[PET-MAD-S 1.6 (machine-learned potential)] InSc2N3 (No. 164), ε_biax = +2.4% in the (0001) plane: volume = 12 Å³ per atom
[Stillinger-Weber (force field)] wurtzite cadmium monosulfide (No. 186): volume = 25 Å³ per atom; vs measured: volume = 25.12 Å³/atom (diffraction)
[SevenNet-0 (machine-learned potential)] WTaHf (No. 74): volume = 19 Å³ per atom
[PBEsol] GaAu2BC2 (No. 187): volume = 13 Å³ per atom
[MACE-MPA-0 (machine-learned potential)] hexagonal zinc metatitanate: volume = 11 Å³ per atom
[PBEsol] NiAs-type MoN (P63/mmc), +3% uniaxial strain along [11-20]: volume = 10 Å³ per atom; vs measured: unstrained MoN (P63mc): volume = 10.01 Å³/atom (diffraction)
[r2SCAN] CuCoAl2 (No. 123), uniaxially strained by +2.4% along [110]: volume = 12 Å³ per atom
[r2SCAN] SnSi5 (No. 156): volume = 22 Å³ per atom